Simulation summary

Compound	Symmetry	Case	experimental value	Method	Remark	Result
Ta4WMoAg2	Amm2	-	-	HSE12s+SOC	-	density of states within about 0.2 eV of the Fermi energy 0.607 states/eV per atom
CsRbInBr5	Pmmm	-	-	optB88-vdW	-	average volume per atom 39.8 A^3/atom
Cu2ZnZrSe4	I-42m	shear strain of +1.5% between the [001] and [100] directions	-	r²SCAN	-	lowest optical-branch frequency at the BZ center (negative for an imaginary mode) 52.61 cm^-1
rock-salt InAs	-	-	InAs (F-43m): volume = 27.79 Å³/atom (diffraction)	SCAN+rVV10	-	average volume per atom 22.7 A^3/atom
Ag2HgSnSeS3	Cm	-	-	r²SCAN	-	average bond length from S to its 4 closest atoms 2.524 Å; average bond length from Se to its 4 closest atoms 2.647 Å
RbAgF2	R-3m	-	-	LDA	-	average volume per atom 22.1 A^3/atom
AlTaO4	I4_1md	-	-	SevenNet-0 (machine-learned potential)	-	formation energy from the elements -2.93 eV atom⁻¹
Zr6InGa2N3	C2/m	fixed Zr6AlGa2N3 cell	-	r²SCAN	without LO-TO splitting	highest optical phonon frequency at Γ 530 cm^-1
Sr4SbBiO	I4mm	fixed Ba4SbBiO cell	-	r²SCAN	-	lowest optical-branch frequency at the BZ center (negative for an imaginary mode) 42.40 cm^-1
V3Ru	Immm	-	-	PBEsol	-	lowest optical-branch frequency at the BZ center (negative for an imaginary mode) 197.9 cm^-1
Ca4Sc4Ga2O13	I-42m	-	-	PBEsol	-	B_0 81 GPa
InGa5Sb6	R3	+2% biaxial strain in the (0001) plane	-	LDA	-	average volume per atom 29.6 A^3/atom
NbAg3	P4/nmm	-	-	r2SCAN+SOC	-	computed bandgap 0.00 eV
YAgAl	P-62m	-	-	SevenNet-0 (machine-learned potential)	-	lowest optical-branch frequency at the BZ center (negative for an imaginary mode) 66.46 cm^-1
TaS2H	R3m	-	-	r2SCAN+D3(BJ)	-	harmonic mean of the directional hole effective masses 0.869 m_0
MgCd2WO6	R3	shear strain of +1.5% between the [0001] and [11-20] directions	-	PBEsol	-	lowest optical-branch frequency at the BZ center (negative for an imaginary mode) 40.01 cm^-1; ⟨ε_∞⟩ 5.524; directionally averaged long-wavelength refractive index 2.350
TaTiPd4Zn2	Cmmm	-	-	LDA	doubtful: it includes the strain energy of another functional's geometry	formation energy from the elements -0.49 eV atom⁻¹
Hf2GeS4Se2	Cm	-	-	rVV10	-	average volume per atom 23.9 A^3/atom
Au2SiSe3	Cmc21	-	-	r2SCAN+D3(BJ)	-	lowest optical-branch frequency at the BZ center (negative for an imaginary mode) 34.52 cm^-1
PdNiF6	R-3	-	saturation moment per atom = 0.177 μB (LiSbF6 type, 4.2 K, magnetization vs 1/H)	MN15-L	-	magnetization M 0.25 μB/atom
H4SnP2F2	C2/m	biaxial ε_∥ = -1%, (001) plane	-	rVV10	-	average volume per atom 14.5 A^3/atom
Ca3Fe2PbO9	P-3m1	-	-	LDA	doubtful: it includes the strain energy of another functional's geometry	formation energy from the elements -2.16 eV atom⁻¹
Ge2Bi2S5	P-3m1	-	-	r2SCAN+rVV10	-	lowest optical-branch frequency at the BZ center (negative for an imaginary mode) -95.49 cm^-1
Ba3As2P4N8O6	P-1	-	-	SCAN	doubtful: it includes the strain energy of another functional's geometry	formation energy from the elements -1.59 eV atom⁻¹